Crystal	Symmetry	Case	Method	Remark	Result	experiment
In5P3As2	R3m, #160	-	PET-MAD-S 1.6+D3(BJ) (machine-learned potential)	-	lowest optical phonon at the zone centre (negative if imaginary) 33.86 cm⁻¹	-
GeBi2Sb2Te7	P3m1, #156	Pb replacing Bi (PbBi) (site 1 of 2), 1 in 6	SevenNet-0 (machine-learned potential)	doubtful: it includes the strain energy of another functional's geometry	substitution energy -0.1 eV	-
MnSb	-	film, in (10-10) orientation,, about 10 Å thick, with P for the outermost Sb	DFT-LDA	-	work function 4.8 eV	-
Ge5Si	P3m1, #156	neutral Si vacancy defect (VSi), 24-atom cell	vdW-DF	-	calculated gap between filled and empty levels 0.000 eV	-
Al2Ga2P2AsSb	Cm	(010) surface, 6.0 Å film	DFT (PBEsol)	-	ionization potential 5.2 eV	-
rutile SnO2	P42/mnm	neutral O vacancy, 24-atom cell, O-rich	PBEsol+D3(BJ)	doubtful: it includes the strain energy of another functional's geometry	formation energy 4.0 eV	-
AgP2BiSe6	R-3	sheet, 4 layers	HSE06@PBE	-	calculated smallest direct gap 2.157 eV	AgP2BiSe6 (R-3): smallest direct gap = 1.67 eV (at 20 K, by thermoreflectance, on a thin flake)
fcc Al	-	(110) facet, 8.5 Å film	PET-MAD-S 1.6 (machine-learned potential)	-	surface energy 1.1 J/m²	Al (Fm-3m): mean surface energy = 0.98 J/m² (crystal-vapor)
Al2ScGaO6	P2_1/c, #14	-	r2SCAN meta-GGA	-	formation energy -2.9 eV per atom	-
zeta′-SnAu5	-	neutral Au antisite on the Sn site (AuSn), 24-atom cell, Sn-rich	DFT-LDA	doubtful: it includes the strain energy of another functional's geometry	formation energy 1.0 eV	-
SnMgS2	P4/mmm, #123	-	DFT-LDA	-	calculated band gap 0.0 eV	-
GaBSb2	R3m, #160	(11-20) facet, 8.0 Å film	DFT (PBEsol)	-	mean distance to the nearest neighbour 2.344 Å; distance between the film's outermost nuclei 7.184 Å; shortest distance between two atoms 2.233 Å	-
InSc7N8	C2/m, #12	neutral Sc vacancy defect (VSc) (site 4 of 4), 32-atom cell	DFT (PBE)	-	mean outward shift of the defect site's first shell of neighbours 0.139 Å; largest shift of a host atom 0.145 Å	-
cubic LaAlO3	Pm-3m	-	r2SCAN meta-GGA	doubtful	hole mass (harmonic mean over directions) 0.908 m_e	-
Y3Si2I	P-3m1, #164	-	DFT (PBEsol)	-	formation energy -0.9 eV per atom	-
SnMg2GeN4	Pc, #7	-	DFT (PBEsol)	-	mean distance from Ge to its 4 nearest neighbours 1.893 Å	-
ZrHf3Se8	-	2D form	PBE0@PBE	-	electron affinity 4.3 eV	-
C14 Mg2Sr	-	(10-10) facet, 5.6 Å film	DFT (PBE)	-	mean distance to the nearest neighbour 3.271 Å; distance between the film's outermost nuclei 3.924 Å; shortest distance between two atoms 3.077 Å	-
WNbS2Se2	P-6m2, #187	neutral Li in an interstitial position (Li_i), 24-atom cell, from the pure elements	MACE-MPA-0 (machine-learned potential)	doubtful: it includes the strain energy of another functional's geometry	formation energy -1.7 eV	-
CuPt-ordered GaInAs2	-	neutral In vacancy defect (VIn), 28-atom cell, from the pure elements	DFT (PBEsol)	doubtful	formation energy 2.9 eV	-
Ti4ZrN5	C2/m, #12	-	r2SCAN+D3(BJ)	-	density of states within about 0.4 eV of the Fermi level 0.405 states/eV per atom	-
Mo2W	Fmmm, #69	(010) facet, 11.1 Å film	rev-vdW-DF2	-	density of states within about 0.2 eV of the Fermi level 0.771 states/eV per atom	-
CrB-type CaSi	Cmcm	(001) surface, 5.8 Å film	DFT (PBEsol)	-	density of states within about 0.2 eV of the Fermi level 1.099 states/eV per atom	-
ScSb3Te6	Cm, #8	neutral Te vacancy defect (VTe) (site 4 of 6), 30-atom cell, from the pure elements	PBE+D3(BJ)	-	formation energy 1.5 eV	-
WMoS3Te	P3m1	Nb substituting for W, under -1.5% of biaxial strain in the (0001) plane (on the ordered crystal's own axes), 1 in 4	r2SCAN+rVV10	doubtful: the moment doesn't fit the electron count, so bands are partly filled on this k-mesh	net spin moment of the cell 0.875 μB; largest spin moment on one atom 0.236 μB	-
WTi2Si3Ge3	C2, #5	-	r2SCAN meta-GGA	-	mean distance from Ge to its 10 nearest neighbours 2.699 Å; mean distance from Si to its 10 nearest neighbours 2.697 Å	-
CuCrSe2	R3m	(11-20) surface, 5.5 Å film	SevenNet-l3i5 (machine-learned potential)	-	surface energy 0.4 J/m²	-
ScGe2NbO8	I-4, #82	Sb replacing Ge (SbGe) (site 1 of 2), 1 in 4	DFT-LDA	doubtful: it includes the strain energy of another functional's geometry	substitution energy 2.1 eV	-
Cd3ZnK4O6	P1, #1	-	MACE-MPA-0 (machine-learned potential)	-	formation energy -1.3 eV per atom	-
ZnCdTe2	Cm, #8	(010) facet, 6.6 Å film	DFT (PBEsol)	-	surface energy 0.3 J/m²	-
Ti3HfO8	I-42m, #121	-	SevenNet-l3i5 (machine-learned potential)	-	formation energy -3.1 eV per atom	-
Al4Ga2PAs2Sb3	Pm	-	PET-OMat-S (machine-learned potential)	-	volume 26 Å³ per atom	-